Simulation summary

TaCo₄Al₃ in I4/mmm, (100) face, 4.1 Å film
functional: DFT-PBEsol
net magnetization: 0.0 μ_B/atom

Pd₂Au in I4/mmm, neutral Bᵢ, 27-atom cell
functional: DFT-r2SCAN
mean density of states in a window of roughly ±0.4 eV centred on E_F: 0.900 states/eV per atom

Y₂Fe₃Al in R3̄m
functional: DFT (LDA)
mean density of states in a window of roughly ±0.4 eV centred on E_F: 1.048 states/eV per atom
electron spin polarization in an energy window around E_F: -15.64 %
highest spin moment of any atom: 1.362 Bohr magnetons

1T-PtS₂ in P3̄m1, Be_{Pt}, 1 in 9
functional: SevenNet-l3i5 (machine-learned potential)
remark: doubtful: it includes the strain energy of another functional's geometry
substitutional energy: 0.8 eV

Hf2TiSiC4 in P3m1, (11-20) surface, 8.5 Å film
functional: DFT-r2SCAN
E_vac − E_VBM: 3.7 eV

hexagonal MgB₂, Mo_{Mg}, 1 in 8
functional: DFT-PBEsol
mean density of states in a window of roughly ±0.4 eV centred on E_F: 0.309 states/eV per atom

Mn₃Fe₄ in I4mm
functional: SevenNet-l3i5 (machine-learned potential)
frequency of the lowest Γ-point optical mode (negative values denote imaginary frequencies): 85.35 cm-1

Zr₆MnSnPb in P6̄
functional: PET-OMat-S (machine-learned potential)
cell volume per atom: 22 Å³ per atom

Se in Pm3̄m
functional: r2SCAN+D3(BJ)-ATM
mean density of states in a window of roughly ±0.2 eV centred on E_F: 0.471 states/eV per atom
average band velocity magnitude at E_F: 16.48 10⁵ m/s

TiWCr2N2 in P4mm
functional: DFT (LDA)
remark: doubtful: it includes the strain energy of another functional's geometry
E_form: -0.9 eV per atom

MoGe₂O₆ in C2/c, (001) face, 5.3 Å film
functional: DFT-r2SCAN
net magnetization: 0.0 μ_B/atom

BaPt₂In in P6₃/mmc
functional: DFT-HSE06
remark: doubtful: it includes the strain energy of another functional's geometry
E_form: -0.8 eV per atom

Ba₂IrZn₆ in P3̄m1
functional: PET-OMat-S (machine-learned potential)
remark: doubtful: it relaxed to a cell whose proportions differ from the given one's by over 8%
E_form: -0.2 eV per atom

M-YTaO4 in C2/c, Bi substituting for Y, 1 in 8
functional: r2SCAN+D3(BJ)-ATM
calculated largest gap near E_F: 4.195 eV
calculated gap between the highest occupied and lowest unoccupied levels: 4.195 eV
experiment: undoped YTaO4 (C2/c): optical gap 5.0 eV (single crystal, absorption edge from Tauc plots of polarized transmittance)

Sr₂Au₃Ag in Cm, neutral V_{Sr} (site 2 of 2), 24-atom cell, from the pure elements
functional: DFT-HSE06
remark: doubtful: it includes the strain energy of another functional's geometry
defect formation energy: 2.8 eV

SrRu₂O₆ in P3̄1m, N_{O}, 1 in 18
functional: DFT (LDA)
remark: doubtful: it includes the strain energy of another functional's geometry
substitutional energy: 3.0 eV

Ca₃Pt₇Al₂ in C2/m
functional: BEEF-vdW
mean density of states in a window of roughly ±0.4 eV centred on E_F: 0.425 states/eV per atom

HoCo2Si2 in I4/mmm
functional: DFT-HSE06
calculated bandgap: 0.0 eV

alpha-SrSiO₃, Sb_{Si} (site 2 of 2), 1 in 6
functional: DFT-HSE06
remark: doubtful
calculated largest gap near E_F: 2.120 eV

TiS3, neutral Ti-on-S antisite (3-fold site) in a sheet, 32-atom cell
functional: DFT-HSE06
height difference Δz between the highest and lowest atoms: 5.936 Å
largest atomic shift in the host crystal: 1.057 Å

Sc3Hf3MnBi2 in P-62m, neutral Bi vacancy, 27-atom cell
functional: PBEsol+DMFT
max. long-lived d moment (PM state): 0.608 Bohr magnetons
maximum equal-time d-shell moment: 2.050 Bohr magnetons

SnGe₉ in Cm, P_{Ge} (site 4 of 5), 1 in 27
functional: DFT-HSE06
substitutional energy: 0.8 eV

Yb₂O₂S in P3̄m1, neutral V_{O}, 30-atom cell
functional: GAM
mean density of states in a window of roughly ±0.4 eV centred on E_F: 0.149 states/eV per atom

Sc₂InN₃ in Pmmn, (010) face, 9.1 Å film
functional: DFT-PBEsol
calculated smallest valence-to-conduction band gap at the same k-point: 1.347 eV